Task: estimate the r²SCAN result for SrMg2N2 (P-3m1).
Answer: theoretical density 3.807 g cm⁻³, mean distance to the closest neighbouring atom 2.276 angstrom, lattice constant a 3.610 angstrom, c 6.348 angstrom and average distance from the Sr site to its 6 nearest neighbors 2.744 angstrom
As measured, it has a = 3.622, c = 6.359 Å.

Q: What does GGA-PBE give for dolomite-type SrB₂SnO₆?
A: The volume is 12.3 A^3/atom.
Measurements on SrB2SnO6 (R-3) find a volume of 11.82 Å³/atom (diffraction).

Task: estimate the GGA-PBEsol result for γ-TiAl (P4/mmm).
Answer: resistivity–mean free path product in the basal plane 8.003 10⁻¹⁶ Ω m² and ρ0λ along c 10.27 10⁻¹⁶ Ω m²

Task: estimate the GFN1-xTB (tight binding) result for lonsdaleite Si (-3% biaxial strain parallel to (10-10)) (remark: doubtful: so small a gap may close between the k-points).
Answer: theoretical band gap 0.03 eV
In experiments on unstrained Si (4-layer polytype, P63/mmc), the band gap is 1.2 eV (optical transmission).

Q: What does MACE-MPA-0+D3(BJ) (machine-learned potential) give for MgLi2O2 (P-3m1)?
A: The bulk modulus B is 116 GPa.

Task: estimate the WC result for zinc-blende AlP (F-43m) (at 6 GPa).
Answer: hole effective mass mh* harmonically averaged over directions 0.359 m_0

Q: What does TPSS give for rhombohedral platinum tin oxide PtSnO₂ (R-3m)?
A: The DOS near EF (about ±0.2 eV) is 0.431 states/eV per atom and the Fermi-surface average of vF is 4.366 10⁵ m/s.

Q: What does GGA-PBEsol give for B1 SrS (+3% shear deformation between [001] and [110])?
A: The bulk modulus B is 53 GPa.
In the lab, unstrained SrS (Fm-3m) shows a bulk modulus of 58 GPa (powder).

Q: What does GGA-PBEsol give for cubic indium telluride InTe (Fm-3m) (under an applied pressure of 1.5 GPa)?
A: The bulk modulus B is 56 GPa.
When InTe (6-coordinate, Fm-3m) at ambient pressure is measured, the bulk modulus is 69.7 GPa.

Task: estimate the PBE0 result for orthorhombic ordered Si₀.₅Ge₀.₂₅Sn₀.₂₅ (Pmm2) (remark: doubtful: the step to a band edge, which was taken from another method's bands, may not hold here).
Answer: theoretical band gap 1.30 eV

Q: What does GGA-PBE give for cubic magnesium oxide MgO (Fm-3m) (uniaxial ε_[001] = +1.6%, ε⊥ = 0)?
A: The theoretical direct gap Eg,dir is 4.581 eV.
In experiments on unstrained MgO (Fm-3m), the band gap is 7.8 eV (direct).

Q: What does GGA-PBEsol give for D022 NbNi₃?
A: The bulk modulus B is 233 GPa.

Task: estimate the MACE-MPA-0 (machine-learned potential) result for Ta3Ru2Ti (P4/mmm).
Answer: bulk modulus B 205 GPa

Q: What does GGA-PBE give for tetragonal NaHF₂ (I4/mcm)?
A: The theoretical direct gap Eg,dir is 6.816 eV.

Task: estimate the BLYP result for tetragonal Ni-Cu-Al compound NiCuAl (I4mm).
Answer: DOS near EF (about ±0.2 eV) 0.459 states/eV per atom and Fermi-surface average of vF 6.705 10⁵ m/s

Q: What does MACE-MPA-0 (machine-learned potential) give for tetragonal Ti-Nb-Ru compound TiNbRu₂ (P4/mmm) (remark: without LO-TO splitting)?
A: The highest optical phonon frequency at Γ is 279 1/cm.

Task: estimate the HSE result for cubic CdTe (F-43m).
Answer: theoretical band gap 1.59 eV
Experiment gives CdTe (F-43m) a band gap of 1.45 eV (bulk).

Task: estimate the MS2 result for antifluorite Rb₂S (+0.8% biaxial strain parallel to (001)) (remark: doubtful).
Answer: hole effective mass mh* harmonically averaged over directions 3.439 m_0

Q: What does GGA-PBEsol give for tetragonal LiPN₂ (I-42d)?
A: The electron band mass is 0.44 m_0.

Q: What does GGA-PBE give for CrB-type NbB (Cmcm) (+3.38% shear strain between [010] and [001])?
A: The DOS near EF (about ±0.2 eV) is 0.235 states/eV per atom and the Fermi-surface average of vF is 5.964 10⁵ m/s.

Q: What does GGA-PBEsol give for Cs₂AgSbCl₆ double perovskite (+2.4% biaxial strain parallel to (111))?
A: The volume is 30.1 A^3/atom.
In the lab, unstrained Cs2AgSbCl6 (Fm-3m) shows a volume of 30.32 Å³/atom (213 K, diffraction).

Task: estimate the DFT-LDA result for cubic ordered Zn₀.₂₅Cd₀.₇₅O (Pm-3m) (remark: doubtful: the cell and its end members may not have kept one structure).
Answer: energy relative to the composition-weighted average of CdO and ZnO in their Fm-3m forms 82.36 meV/atom

Q: What does GGA-PBEsol give for cooperite (PtS) (-0.5% [001] uniaxial strain)?
A: The G_Hill is 33.36 GPa, the polycrystalline Young's modulus (Hill) is 93.25 GPa, the c11 is 214.8 GPa, the c12 is 66.82 GPa and the c13 is 141.8 GPa.

Q: What does DFT-LDA give for rhombohedral aluminum hydride AlH₃ (R-3c) (under an applied pressure of 4.5 GPa) (remark: without LO-TO splitting)?
A: The highest optical phonon frequency at Γ is 1976 1/cm.